First-principles data

We ran Boltzmann equation in r2SCAN on ZnLuPO (R-3m) and found that its share of the lattice thermal conductivity that is tunnelling between modes at 300 K by the Boltzmann equation in r2SCAN is 2.94 %, its ratio of the best direction's lattice thermal conductivity to the worst's at 300 K by the Boltzmann equation in r2SCAN is 1.76, its lattice thermal conductivity in its worst direction at 300 K by the Boltzmann equation in r2SCAN is 4.18 W/(m K), its mean width of the phonons, as a share of their frequency, at 300 K by the Boltzmann equation in r2SCAN is 2.02 % and its mean lattice thermal conductivity at 300 K by the Boltzmann equation in r2SCAN is 6.30 W/(m K).
When GaZnAgS₃ (Cm) is calculated with Boltzmann equation in r2SCAN+rVV10, the share of the lattice thermal conductivity that is tunnelling between modes at 300 K by the Boltzmann equation in r2SCAN is 2.90 %, the ratio of the best direction's lattice thermal conductivity to the worst's at 300 K by the Boltzmann equation in r2SCAN is 1.50, the lattice thermal conductivity in its worst direction at 300 K by the Boltzmann equation in r2SCAN is 2.40 W/(m K), the mean width of the phonons, as a share of their frequency, at 300 K by the Boltzmann equation in r2SCAN is 2.63 %, the mean lattice thermal conductivity at 300 K by the Boltzmann equation in r2SCAN is 2.95 W/(m K) and the mean lattice thermal conductivity in r2SCAN with dispersion forces at 300 K in grains of 20 nm is 1.149 W/(m K).
We ran Boltzmann equation in r2SCAN on orthorhombic ZnAs and found that its share of the lattice thermal conductivity that is tunnelling between modes at 300 K by the Boltzmann equation in r2SCAN is 6.23 %, its ratio of the best direction's lattice thermal conductivity to the worst's at 300 K by the Boltzmann equation in r2SCAN is 1.24, its lattice thermal conductivity in its worst direction at 300 K by the Boltzmann equation in r2SCAN is 2.87 W/(m K), its mean width of the phonons, as a share of their frequency, at 300 K by the Boltzmann equation in r2SCAN is 3.89 % and its mean lattice thermal conductivity in r2SCAN at 300 K is 3.3 W/(m K). When it is measured, the thermal conductivity is 2 W/(m K) (295 K, total conductivity measured at 2-400 K).
When Ga4SnSb2Se (I-42m) is calculated with Boltzmann equation in r2SCAN+rVV10, the share of the lattice thermal conductivity that is tunnelling between modes at 300 K by the Boltzmann equation in r2SCAN is 0.88 %, the ratio of the best direction's lattice thermal conductivity to the worst's at 300 K by the Boltzmann equation in r2SCAN is 1.21, the lattice thermal conductivity in its worst direction at 300 K by the Boltzmann equation in r2SCAN is 9.62 W/(m K), the mean width of the phonons, as a share of their frequency, at 300 K by the Boltzmann equation in r2SCAN is 0.77 % and the mean lattice thermal conductivity at 300 K by the Boltzmann equation in r2SCAN is 10.98 W/(m K).
When CdI2-type SiS₂ (P-3m1) is calculated with Boltzmann equation in r2SCAN+rVV10, the share of the lattice thermal conductivity that is tunnelling between modes at 300 K by the Boltzmann equation in r2SCAN is 0.56 %, the ratio of the best direction's lattice thermal conductivity to the worst's at 300 K by the Boltzmann equation in r2SCAN is 12.07, the lattice thermal conductivity in r2SCAN with dispersion forces at 300 K in the worst direction is 2.949 W/(m K), the mean width of the phonons, as a share of their frequency, in r2SCAN with dispersion forces at 300 K is 1.0 % and the mean lattice thermal conductivity at 300 K by the Boltzmann equation in r2SCAN is 24.72 W/(m K).
We ran Boltzmann equation in r2SCAN on Be₂MgTe₃ (Cc) and found that its share of the lattice thermal conductivity that is tunnelling between modes at 300 K by the Boltzmann equation in r2SCAN is 0.78 %, its ratio of the best direction's lattice thermal conductivity to the worst's at 300 K by the Boltzmann equation in r2SCAN is 1.08, its lattice thermal conductivity in r2SCAN at 300 K in the worst direction is 14.9 W/(m K), its mean width of the phonons, as a share of their frequency, at 300 K by the Boltzmann equation in r2SCAN is 0.57 % and its mean lattice thermal conductivity at 300 K by the Boltzmann equation in r2SCAN is 15.50 W/(m K).
We ran Boltzmann equation in r2SCAN on K3AlTe3 (P21/c) and found that its share of the lattice thermal conductivity that is tunnelling between modes at 300 K by the Boltzmann equation in r2SCAN is 28.59 %, its ratio of the best direction's lattice thermal conductivity to the worst's at 300 K by the Boltzmann equation in r2SCAN is 1.26, its lattice thermal conductivity in its worst direction at 300 K by the Boltzmann equation in r2SCAN is 0.35 W/(m K), its mean width of the phonons, as a share of their frequency, at 300 K by the Boltzmann equation in r2SCAN is 4.82 % and its mean lattice thermal conductivity in r2SCAN at 300 K is 0.383 W/(m K).
We ran Boltzmann equation in r2SCAN on BiTiNbO6 (P1) and found that its share of the lattice thermal conductivity that is tunnelling between modes at 300 K by the Boltzmann equation in r2SCAN is 26.48 %, its ratio of the best direction's lattice thermal conductivity to the worst's at 300 K by the Boltzmann equation in r2SCAN is 1.82, its lattice thermal conductivity in its worst direction at 300 K by the Boltzmann equation in r2SCAN is 1.77 W/(m K), its mean width of the phonons, as a share of their frequency, at 300 K by the Boltzmann equation in r2SCAN is 3.69 % and its mean lattice thermal conductivity in r2SCAN at 300 K is 2.39 W/(m K).
When BiBa₂H (P4/nmm) is calculated with Boltzmann equation in r2SCAN, the share of the lattice thermal conductivity that is tunnelling between modes at 300 K by the Boltzmann equation in r2SCAN is 3.67 %, the ratio of the best direction's lattice thermal conductivity to the worst's at 300 K by the Boltzmann equation in r2SCAN is 1.43, the lattice thermal conductivity in its worst direction at 300 K by the Boltzmann equation in r2SCAN is 1.36 W/(m K), the mean width of the phonons, as a share of their frequency, at 300 K by the Boltzmann equation in r2SCAN is 3.65 % and the mean lattice thermal conductivity in r2SCAN at 300 K is 1.75 W/(m K).
When Ga₄GeSb₂Te (I-42m) is calculated with Boltzmann equation in r2SCAN+rVV10, the share of the lattice thermal conductivity that is tunnelling between modes at 300 K by the Boltzmann equation in r2SCAN is 0.82 %, the ratio of the best direction's lattice thermal conductivity to the worst's at 300 K by the Boltzmann equation in r2SCAN is 1.14, the lattice thermal conductivity in its worst direction at 300 K by the Boltzmann equation in r2SCAN is 12.33 W/(m K), the mean width of the phonons, as a share of their frequency, in r2SCAN with dispersion forces at 300 K is 0.8 % and the mean lattice thermal conductivity at 300 K by the Boltzmann equation in r2SCAN is 13.46 W/(m K).
When Sr₃BO₃P (P6₃/mmc) is calculated with Boltzmann equation in r2SCAN, the share of the lattice thermal conductivity that is tunnelling between modes at 300 K by the Boltzmann equation in r2SCAN is 5.88 %, the ratio of the lattice thermal conductivity in r2SCAN at 300 K in the best direction to that in the worst is 1.04, the lattice thermal conductivity in r2SCAN at 300 K in the worst direction is 2.93 W/(m K), the mean width of the phonons, as a share of their frequency, in r2SCAN at 300 K is 2.3 % and the mean lattice thermal conductivity at 300 K by the Boltzmann equation in r2SCAN is 3.01 W/(m K).
We ran Boltzmann equation in r2SCAN+rVV10 on orthorhombic PdS₂ and found that its share of the lattice thermal conductivity that is tunnelling between modes at 300 K by the Boltzmann equation in r2SCAN is 0.26 %, its ratio of the lattice thermal conductivity in r2SCAN with dispersion forces at 300 K in the best direction to that in the worst is 11.6, its lattice thermal conductivity in its worst direction at 300 K by the Boltzmann equation in r2SCAN is 2.96 W/(m K), its mean width of the phonons, as a share of their frequency, in r2SCAN with dispersion forces at 300 K is 0.6 % and its mean lattice thermal conductivity at 300 K by the Boltzmann equation in r2SCAN is 22.51 W/(m K).
We ran Boltzmann equation in r2SCAN on AlInCu₂Se₂S₂ (C2) and found that its share of the lattice thermal conductivity that is tunnelling between modes at 300 K by the Boltzmann equation in r2SCAN is 1.80 %, its ratio of the best direction's lattice thermal conductivity to the worst's at 300 K by the Boltzmann equation in r2SCAN is 1.19, its lattice thermal conductivity in its worst direction at 300 K by the Boltzmann equation in r2SCAN is 4.62 W/(m K), its mean width of the phonons, as a share of their frequency, at 300 K by the Boltzmann equation in r2SCAN is 2.85 % and its mean lattice thermal conductivity at 300 K by the Boltzmann equation in r2SCAN is 5.04 W/(m K).
We ran Boltzmann equation in r2SCAN on Cu2MgSiSeS3 (Cm) and found that its share of the lattice thermal conductivity that is tunnelling between modes at 300 K by the Boltzmann equation in r2SCAN is 2.54 %, its ratio of the lattice thermal conductivity in r2SCAN at 300 K in the best direction to that in the worst is 1.18, its lattice thermal conductivity in r2SCAN at 300 K in the worst direction is 4.77 W/(m K), its mean width of the phonons, as a share of their frequency, in r2SCAN at 300 K is 2.7 % and its mean lattice thermal conductivity at 300 K by the Boltzmann equation in r2SCAN is 5.34 W/(m K).
When rock-salt SrO is calculated with Boltzmann equation in r2SCAN+rVV10, the share of the lattice thermal conductivity that is tunnelling between modes at 300 K by the Boltzmann equation in r2SCAN is 0.73 %, the ratio of the best direction's lattice thermal conductivity to the worst's at 300 K by the Boltzmann equation in r2SCAN is 1.00, the lattice thermal conductivity in its worst direction at 300 K by the Boltzmann equation in r2SCAN is 15.69 W/(m K), the mean width of the phonons, as a share of their frequency, in r2SCAN with dispersion forces at 300 K is 2.7 % and the mean lattice thermal conductivity in r2SCAN with dispersion forces at 300 K is 15.69 W/(m K). Experimentally, SrO (Fm-3m) has a thermal conductivity of 0.12 W/(cm K) (rocksalt, 298 K).
When GaAlP2 (P-4m2) is calculated with Boltzmann equation in r2SCAN+rVV10, the share of the lattice thermal conductivity that is tunnelling between modes at 300 K by the Boltzmann equation in r2SCAN is 0.09 %, the ratio of the best direction's lattice thermal conductivity to the worst's at 300 K by the Boltzmann equation in r2SCAN is 1.30, the lattice thermal conductivity in its worst direction at 300 K by the Boltzmann equation in r2SCAN is 44.71 W/(m K), the mean width of the phonons, as a share of their frequency, at 300 K by the Boltzmann equation in r2SCAN is 0.46 % and the mean lattice thermal conductivity in r2SCAN with dispersion forces at 300 K is 53.7 W/(m K).
We ran Boltzmann equation in r2SCAN on Hf₇CeO₁₆ (P1) and found that its share of the lattice thermal conductivity that is tunnelling between modes at 300 K by the Boltzmann equation in r2SCAN is 10.88 %, its ratio of the best direction's lattice thermal conductivity to the worst's at 300 K by the Boltzmann equation in r2SCAN is 1.20, its lattice thermal conductivity in r2SCAN at 300 K in the worst direction is 5.38 W/(m K), its mean width of the phonons, as a share of their frequency, at 300 K by the Boltzmann equation in r2SCAN is 2.06 % and its mean lattice thermal conductivity at 300 K by the Boltzmann equation in r2SCAN is 5.90 W/(m K).
We ran Boltzmann equation in r2SCAN+rVV10 on chalcopyrite SnCdP₂ and found that its share of the lattice thermal conductivity that is tunnelling between modes at 300 K by the Boltzmann equation in r2SCAN is 1.00 %, its ratio of the best direction's lattice thermal conductivity to the worst's at 300 K by the Boltzmann equation in r2SCAN is 1.02, its lattice thermal conductivity in its worst direction at 300 K by the Boltzmann equation in r2SCAN is 16.73 W/(m K), its mean width of the phonons, as a share of their frequency, at 300 K by the Boltzmann equation in r2SCAN is 0.50 % and its mean lattice thermal conductivity in r2SCAN with dispersion forces at 300 K is 16.8 W/(m K). Measurements on it find a thermal conductivity of 14 W/(m K) (chalcopyrite, 300 K).
We ran Boltzmann equation in r2SCAN on BeCu₂SiTe₄ (I-42m) and found that its share of the lattice thermal conductivity that is tunnelling between modes at 300 K by the Boltzmann equation in r2SCAN is 0.63 %, its ratio of the best direction's lattice thermal conductivity to the worst's at 300 K by the Boltzmann equation in r2SCAN is 1.28, its lattice thermal conductivity in its worst direction at 300 K by the Boltzmann equation in r2SCAN is 11.26 W/(m K), its mean width of the phonons, as a share of their frequency, at 300 K by the Boltzmann equation in r2SCAN is 0.90 % and its mean lattice thermal conductivity in r2SCAN at 300 K is 13.4 W/(m K).
We ran Boltzmann equation in r2SCAN on LuPrO₃ (Pnma) and found that its share of the lattice thermal conductivity that is tunnelling between modes at 300 K by the Boltzmann equation in r2SCAN is 18.05 %, its ratio of the best direction's lattice thermal conductivity to the worst's at 300 K by the Boltzmann equation in r2SCAN is 1.10, its lattice thermal conductivity in its worst direction at 300 K by the Boltzmann equation in r2SCAN is 2.49 W/(m K), its mean width of the phonons, as a share of their frequency, at 300 K by the Boltzmann equation in r2SCAN is 4.82 %, its mean lattice thermal conductivity at 300 K by the Boltzmann equation in r2SCAN is 2.65 W/(m K) and its mean lattice thermal conductivity in r2SCAN at 300 K in grains of 20 nm is 1.45 W/(m K).
When Y₄O₄S₃ (Amm2) is calculated with Boltzmann equation in r2SCAN, the share of the lattice thermal conductivity that is tunnelling between modes at 300 K by the Boltzmann equation in r2SCAN is 3.76 %, the ratio of the best direction's lattice thermal conductivity to the worst's at 300 K by the Boltzmann equation in r2SCAN is 2.51, the lattice thermal conductivity in r2SCAN at 300 K in the worst direction is 3.82 W/(m K), the mean width of the phonons, as a share of their frequency, at 300 K by the Boltzmann equation in r2SCAN is 1.44 % and the mean lattice thermal conductivity at 300 K by the Boltzmann equation in r2SCAN is 7.00 W/(m K).
When MnCu₄Se₄ (I-42m) is calculated with Boltzmann equation in r2SCAN, the share of the lattice thermal conductivity that is tunnelling between modes at 300 K by the Boltzmann equation in r2SCAN is 3.14 % and the mean width of the phonons, as a share of their frequency, at 300 K by the Boltzmann equation in r2SCAN is 3.20 %.
When LiNb2O5 (Cmcm) is calculated with Boltzmann equation in r2SCAN, the share of the lattice thermal conductivity that is tunnelling between modes at 300 K by the Boltzmann equation in r2SCAN is 5.94 % and the mean width of the phonons, as a share of their frequency, at 300 K by the Boltzmann equation in r2SCAN is 5.57 %.
When PdSnF6 (R-3) is calculated with Boltzmann equation in r2SCAN, the share of the lattice thermal conductivity that is tunnelling between modes at 300 K by the Boltzmann equation in r2SCAN is 5.29 % and the mean width of the phonons, as a share of their frequency, in r2SCAN at 300 K is 3.3 %.